Ba₂AgAuSb₂ (Pc) / SevenNet-0 (machine-learned potential) (remark: without LO-TO splitting) / top optical phonon: 133 cm⁻¹
Y6SnSiC2 (Fm-3m) / MACE-MPA-0 (machine-learned potential) (remark: without LO-TO splitting) / top optical phonon: 473 cm⁻¹
VCu3 (Pm-3m) / HSE (remark: without LO-TO splitting) / top optical phonon: 246 cm⁻¹
Pt₂Co₃ (R3̄m) / MACE-MPA-0 (machine-learned potential) (remark: without LO-TO splitting) / top optical phonon: 250 cm⁻¹
Mo2NiGa (F-43m) / HSE (remark: without LO-TO splitting) / top optical phonon: 241 cm⁻¹
BaCaMg (Imma) / PET-MAD-S 1.6 (machine-learned potential) (remark: without LO-TO splitting) / top optical phonon: 197 cm⁻¹
alpha-Ti (P63/mmc), +1.5% shear strain between [11-20] and [1-100] / r²SCAN (remark: doubtful: differences from other cells or methods may come from unequal k-meshes, smearings or other settings; without LO-TO splitting) / top optical phonon: 171 cm⁻¹
Cs₂K₂OIBr (I4mm), lattice fixed to that of Cs₂Rb₂OIBr / r²SCAN (remark: without LO-TO splitting) / top optical phonon: 281 cm⁻¹
MnPtCu₂ (I4/mmm) / GGA-PBEsol (remark: without LO-TO splitting) / top optical phonon: 246 cm⁻¹
W5GeSi4 (P4/mmm) / PET-MAD-S 1.6 (machine-learned potential) (remark: without LO-TO splitting) / top optical phonon: 301 cm⁻¹
SiGe (P6̄m2), strained +2.4% in shear between [0001] and [112̄0] / PET-OMat-S (machine-learned potential) (remark: without LO-TO splitting) / top optical phonon: 448 cm⁻¹ [expt.: Si0.5Ge0.5 (diamond-type random alloy, Fd-3m): highest zone-centre phonon 490 cm⁻¹ (film, 300 K, Raman scattering)]
BiAlS3 (P21/m) / GGA-PBEsol (remark: without LO-TO splitting) / top optical phonon: 419 cm⁻¹
YGe₂ (P6/mmm) / GGA-PBEsol (remark: without LO-TO splitting) / top optical phonon: 212 cm⁻¹
Cd₅ZnS₂Te₄ (P3m1) / Stillinger-Weber (force field) (remark: without LO-TO splitting) / top optical phonon: 400 cm⁻¹
SrPbSO₆ (P312) / WC (remark: without LO-TO splitting) / top optical phonon: 679 cm⁻¹
Ge3Si3C2 (Pmm2), at 6 GPa / GFN1-xTB (tight binding) (remark: without LO-TO splitting) / top optical phonon: 565 cm⁻¹
RhAgCu4 (F-43m) / PET-MAD-S 1.6 (machine-learned potential) (remark: without LO-TO splitting) / top optical phonon: 376 cm⁻¹
NiAlGe (F-43m), at 8 GPa / N12 (remark: without LO-TO splitting) / top optical phonon: 326 cm⁻¹
ZrAuCuAl (F4̄3m), lattice fixed to that of ZrNiCuAl / EAM (force field) (remark: without LO-TO splitting) / top optical phonon: 264 cm⁻¹
Hf₆TeSe₃ (Amm2), +0.5% isotropic strain within the (001) plane / rVV10 (remark: without LO-TO splitting) / top optical phonon: 192 cm⁻¹
Be₄MgSe₄Te (Imm2) / r²SCAN (remark: without LO-TO splitting) / top optical phonon: 565 cm⁻¹
BeHg₃Te₄ (P4̄m2) / PBEsol+D3(BJ) (remark: without LO-TO splitting) / top optical phonon: 427 cm⁻¹
HfNb₃CN₃ (Pm3̄m) / r²SCAN (remark: without LO-TO splitting) / top optical phonon: 546 cm⁻¹
PtGe₂ (Pnnm), uniaxial ε_[001] = +3.6%, ε⊥ = 0 / r²SCAN (remark: without LO-TO splitting) / top optical phonon: 232 cm⁻¹